When V₃CoNi₂ (P4/mmm) is calculated with DFT-r2SCAN, the lattice parameter a is 2.518 Å, the length of lattice vector c is 10.91 Å, the calculated density is 7.905 g/cc, the mean nearest-neighbor separation is 2.507 Å and the min. internuclear distance is 2.495 Å.
We ran DFT-r2SCAN on a (110) film of ScPtGaAl (about 12 Å thick (on the ordered crystal's own axes), with Ti for the outermost Sc) and found that its work function φ is 3.85 eV.
When the (101̄0) facet of Fe₆Co₅Ni (P3̄m1) (3.4 Å thick layer) is calculated with DFT-HSE06 (remark: doubtful: it includes the strain energy of another functional's geometry), the γ_surf is 2.61 J m-2.
When the (001) facet of La₃Bi₂Te (Immm) (13.8 Å thick layer) is calculated with DFT-PBEsol, the work function φ is 3.48 eV.
When ordered In₀.₅Ga₀.₅P (P3m1) is calculated with rev-vdW-DF2, the calculated smallest direct gap is 0.548 eV. In experiments on In0.5Ga0.5P (alloy, F-43m), the band gap is 1.9 eV (298 K, direct, random alloy (disordered Ga/In)).
We ran DFT-HSE06 on Cs₄IrS₃O (P1) (remark: not the ground state; doubtful) and found that its m_h* (harmonic average over directions) is 3.124 mₑ.
When MgAgP (F-43m) is calculated with DFT-HSE06, the heat of formation is -0.40 eV/atom.
We ran GAM on a Hf dopant on a Ti site in ilmenite nickel titanate (R3̄) (1 out of 8) (remark: not the ground state; doubtful: it includes the strain energy of another functional's geometry) and found that its substitution energy is -0.86 eV.
When the (112̄0) facet of PtPd₂Au (R3̄m) (11.1 Å thick layer) is calculated with MS-PBEl, the density of states within about 0.2 eV of the Fermi energy is 1.441 states/eV per atom.
When Ru4Pd4SbAs3 (P-43m) is calculated with DFT-PBEsol, the cell volume per atom is 16.2 A^3/atom.
We ran DFT-HSE06 on a neutral Sb-on-P antisite defect in ordered AlP₀.₂₅Sb₀.₇₅ (R3m) (pure-element reservoirs, 32-atom supercell) (remark: doubtful: it includes the strain energy of another functional's geometry) and found that its E_form is 0.38 eV.
We ran DFT-r2SCAN on a W dopant on a Sc site in ScHfZr₂N (P2/m) (1 out of 6) and found that its density of states within about 0.4 eV of the Fermi energy is 0.773 states/eV per atom.
We ran SevenNet-0 (machine-learned potential) on Ni2CuIn2 (P3m1) (remark: without LO-TO splitting) and found that its ω_max(Γ) is 229 cm⁻¹.
When NaTlS₂ (C2/m) is calculated with DFT-r2SCAN, the G_VRH is 20.09 GPa, the Hill-averaged Young's modulus is 52.61 GPa, the isotropic Poisson ratio (VRH) is 0.309, the v_L (polycrystal) is 3.656 km/s, the v_t (polycrystal) is 1.921 km/s and the θ_D from elastic constants is 227.5 K.
When Te substituting for Se (site 3 of 4) in δ-GaSe (P63mc) (1 in 24) is calculated with r2SCAN+D3(BJ), the calculated widest DOS gap near the Fermi level E_F is 1.431 eV and the calculated ε(lowest unoccupied) − ε(highest occupied) is 1.431 eV. As measured, GaSe (P63mc) has a band gap of 3.5 eV (film, 1 layer, 77 K, scanning tunnelling spectroscopy).
When a neutral interstitial O atom in ordered Sn₀.₄Ge₀.₆ (Cm) (supercell of 30 atoms) is calculated with WC, the density of states within about 0.4 eV of the Fermi energy is 0.080 states/eV per atom.